First-principles data

At the r²SCAN+rVV10 level, Nb$_2$CoCu in I4/mmm shows a volume of 14.3 Å³/atom.

According to r²SCAN, La2Pt2Pd4B in I4/mmm (+1% biaxial strain in the (001) plane) has a volume of 17.7 Å³/atom.

At the GGA-PBEsol level, Cd2HgS2Te in Cm shows a volume of 27.7 Å³/atom.

According to PET-OMAD-S (machine-learned potential), Mg$_2$Sc$_2$Pt$_3$ in R$\bar{3}$m (-1.5% biaxial strain in the (0001) plane) has a volume of 18.0 Å³/atom.

Experiment gives TiSe2 (P-3m1) a volume of 21.60 Å³/atom (diffraction). According to r²SCAN+D3(BJ), TiSe$_2$ in P6$_3$/mmc has a volume of 22.1 Å³/atom.

At the PET-OMat-S (machine-learned potential) level, ordered Ba$_{0.5}$Ca$_{0.5}$Pb$_2$ in Pnma (+1.5% biaxial strain in the (010) plane) shows a volume of 35.3 Å³/atom.

At the GGA-PBEsol level, BaSr$_2$AlO$_4$F in I4/mcm (-0.8% biaxial strain in the (110) plane) shows a volume of 14.4 Å³/atom.

According to EAM (force field), Ag$_7$Cu$_3$ in C2/m (at 8 GPa) has a volume of 14.6 Å³/atom.

According to HSE06+D3(BJ), C6H8N2S2 in P21/c (at 4.5 GPa) has a volume of 8.6 Å³/atom.

At the SCAN level, IrAl$_2$ in Fm$\bar{3}$m (+2% uniaxial strain along [111]) shows a volume of 16.5 Å³/atom.

At the GGA-PBEsol level, RbScTe$_2$ in P6$_3$/mmc shows a volume of 32.9 Å³/atom.

In experiments on unstrained KH2PO3S (Cm), the volume is 14.40 Å³/atom (293 K, diffraction). According to LAK, KH$_2$PO$_3$S in Cm (+1% biaxial strain in the (001) plane) has a volume of 14.3 Å³/atom.

At the r²SCAN+D3(BJ)-ATM level, Ca$_2$RuZnO$_6$ in I4/m shows a volume of 11.3 Å³/atom.

At the optPBE-vdW level, FeCo$_2$Sn in P4/mmm shows a volume of 13.6 Å³/atom.

According to GGA-PBEsol, InYZn in P$\bar{6}$2m has a volume of 21.5 Å³/atom.

According to HSE, Mg5Se4Te in I4/m has a volume of 21.5 Å³/atom.

According to mBEEF, Zr3PtNiCuAl3 in P-6 has a volume of 16.5 Å³/atom.

At the MACE-MPA-0 (machine-learned potential) level, SnGeTe4 in P-42c shows a volume of 37.1 Å³/atom.

At the GGA-PBEsol level, Nb15Ga in Pm-3m shows a volume of 17.3 Å³/atom.

According to GGA-PBEsol, Ga3B3As4Sb2 in P3m1 (-2.4% biaxial strain in the (0001) plane) has a volume of 19.0 Å³/atom.

In experiments on FeN (F-43m), the volume is 9.99 Å³/atom (diffraction). According to r²SCAN, FeN in I4/mmm has a volume of 8.9 Å³/atom.

According to r²SCAN+rVV10, VPtS$_4$ in P$\bar{3}$m1 has a volume of 18.5 Å³/atom.

According to GGA-PBEsol, ordered Zn$_{0.2}$Mg$_{0.8}$Se$_{0.2}$Te$_{0.8}$ in Imm2 has a volume of 30.7 Å³/atom.

In the lab, AgNCO (P21/m) shows a volume of 14.89 Å³/atom (diffraction). At the PBEsol+D3(BJ) level, AgNCO in P2$_1$/m shows a volume of 13.5 Å³/atom.

At the PET-OMAD-S (machine-learned potential) level, Al$_6$MoO$_{12}$ in R$\bar{3}$ shows a volume of 9.1 Å³/atom.

According to rev-vdW-DF2, Ge$_3$Sc$_2$Se$_3$Te$_3$ in R3m (+1.2% biaxial strain in the (0001) plane) has a volume of 26.6 Å³/atom.

At the GGA-PBEsol level, Ti4MnSe8 in C2/m shows a volume of 19.5 Å³/atom.

According to optB88-vdW, LaMg$_2$Si$_2$ in P$\bar{3}$m1 has a volume of 24.6 Å³/atom.

According to vdW-DF2, TiRh$_3$B in Pm$\bar{3}$m has a volume of 14.5 Å³/atom.

According to GGA-PBEsol, Ti$_3$Ru$_2$Fe in P4/mmm (at 3 GPa) has a volume of 13.4 Å³/atom.

At the r²SCAN+rVV10 level, ordered WSe$_{0.25}$Te$_{1.75}$ in P3m1 shows a volume of 25.1 Å³/atom.

At the HSE03 level, Ti2AlC MAX phase in P63/mmc (+4.5% biaxial strain in the (10-10) plane) shows a volume of 14.8 Å³/atom.